First-principles data

| compound | symmetry | system | method | volume [Å³ per atom] | experiment |
|---|---|---|---|---|---|
| AlNi$_{2}$O$_{6}$Sb | R3 | biaxial ε$_{∥}$ = +2%, (0001) plane | PBE | 10 | - |
| Al$_{2}$CoMnPt$_{4}$ | R$\bar{3}$m | - | PET-OMat-S (machine-learned potential) | 14 | - |
| FeMn2Ni | P4/mmm | - | LDA | 10 | - |
| GeTiW | C2/m | - | r2SCAN | 16 | - |
| α-GeTe | R3m | - | r2SCAN+rVV10 | 27 | GeTe (Fm-3m): volume 26.81 Å³/atom (diffraction) |
| Mg4STe3 | P-4m2 | -0.75% biaxial strain in the (001) plane | PET-OMat-S (machine-learned potential) | 31 | - |
| NiPtSi$_{2}$ | Pmc2$_{1}$ | +3.6% strain applied along the [010] axis | r2SCAN | 14 | - |
| rock-salt rubidium chloride | - | at 1.5 GPa | PBE | 35 | RbCl (Fm-3m) at ambient pressure: volume 35.60 Å³/atom (diffraction) |
| Ba$_{2}$LaO$_{6}$Ta | Pmm2 | at 2 GPa | PBEsol | 17 | - |
| CoMnNiPt | Pmmm | - | SevenNet-0 (machine-learned potential) | 12 | - |
| N$_{6}$NbTa$_{5}$ | Pmm2 | - | PBEsol | 11 | - |
| nickel disilicide | Fm$\bar{3}$m | -0.75% strain applied along the [110] axis | PBE | 13 | unstrained NiSi2 (Fm-3m): volume 13.17 Å³/atom (diffraction) |
| ZrTa2Nb2N5 | I4/mmm | - | PBEsol | 11 | - |
| HfO$_{6}$SnZr | P3m1 | at 2.5 GPa | PBE | 11 | - |
| demicheleite-(Cl) (bismuth sulfochloride) | - | biaxial ε$_{∥}$ = -1%, (001) plane | SevenNet-0+D3(BJ) (machine-learned potential) | 25 | unstrained BiSCl (Pnma): volume 25.33 Å³/atom (diffraction) |
| Co$_{7}$Rh$_{3}$ | P3m1 | biaxial ε$_{∥}$ = -1%, (0001) plane | PET-OMat-S (machine-learned potential) | 12 | - |
| ordered Hf$_{0.5}$Ti$_{0.5}$N | Pmmn | biaxial ε$_{∥}$ = +1.5%, (001) plane | PBEsol | 11 | - |
| CGe$_{3}$Si$_{6}$Sn$_{2}$ | P1 | biaxial ε$_{∥}$ = +1%, (010) plane | PBEsol | 21 | - |
| diamond-cubic Ge | Fd-3m | - | PBEsol | 23 | volume 22.63 Å³/atom (298 K, diffraction) |
| Fe$_{3}$Pb$_{2}$ | R$\bar{3}$m | - | LDA | 16 | - |
| IrRu$_{5}$ | P$\bar{6}$m2 | +0.8% strain applied along the [1$\bar{1}$00] axis | PBEsol | 13 | - |
| As$_{6}$Ga$_{7}$P | R3m | biaxial ε$_{∥}$ = -3.6%, (0001) plane | PBE | 22 | - |
| alpha-tungsten diphosphide | - | +1.6% strain applied along the [010] axis | PBEsol | 15 | unstrained WP2 (C2/m): volume 14.60 Å³/atom (diffraction) |
| PtSe$_{6}$Sn$_{2}$ | P$\bar{3}$m1 | at 3 GPa | PBE+D3(BJ) | 22 | - |